Simulation summary

1. Na2S (Pnma): r²SCAN+rVV10 volume 21 Å³/atom; vs measured: Na2S (Fm-3m): volume 23.39 Å³/atom (diffraction)
2. orthorhombic ZnSiN2: HSE06 hybrid DFT volume 10 Å³/atom
3. RbMo3S3 (P63/m): r2SCAN meta-GGA volume 23 Å³/atom
4. PbS2 (P-3m1): r²SCAN+rVV10 volume 24 Å³/atom
5. F (Cmce): r²SCAN+rVV10 volume 13 Å³/atom
6. CoAlSi (P21/m): r2SCAN meta-GGA volume 13 Å³/atom
7. Ni3Zn4 (P63/m): r2SCAN meta-GGA volume 12 Å³/atom
8. Hf2Mo2C3 (C2/m): r2SCAN meta-GGA volume 13 Å³/atom
9. ScNi3Ge2 (P63/mmc): r2SCAN meta-GGA volume 13 Å³/atom
10. Ca3Co2O7 (Cmc21): r²SCAN+U volume 11 Å³/atom
11. ordered ZnSiAs1.5P0.5 (C2): r2SCAN meta-GGA volume 21 Å³/atom
12. Mn5Co3 (Im-3m): r2SCAN meta-GGA volume 12 Å³/atom
13. Li2AgBi (F-43m): r²SCAN+rVV10 volume 19 Å³/atom; vs measured: volume 19.10 Å³/atom (diffraction)
14. orthorhombic CaCl2 (Pnnm): r2SCAN meta-GGA volume 28 Å³/atom; vs measured: volume 28.09 Å³/atom (diffraction)
15. Pd3Ge (I4/mcm): r2SCAN meta-GGA volume 15 Å³/atom
16. zircon-type ScVO4 (I41/amd): r2SCAN meta-GGA volume 12 Å³/atom; vs measured: volume 11.79 Å³/atom (296 K, diffraction)
17. YZr3N4 (R-3m): r2SCAN meta-GGA volume 13 Å³/atom
18. Y2W2O7 (C2/m): r²SCAN+U+rVV10 volume 12 Å³/atom
19. Ni6InPb (P4/mmm): r2SCAN meta-GGA volume 13 Å³/atom
20. YRh4In3 (R-3m): r2SCAN meta-GGA volume 17 Å³/atom
21. KBaBiO4 (I4mm): r2SCAN meta-GGA volume 17 Å³/atom
22. Nb5CuSn3 (P63/mcm): r2SCAN meta-GGA volume 18 Å³/atom
23. Bi4MnFe3O12 (P1): r²SCAN+U volume 13 Å³/atom
24. NbMnP (Pnma): r2SCAN meta-GGA volume 13 Å³/atom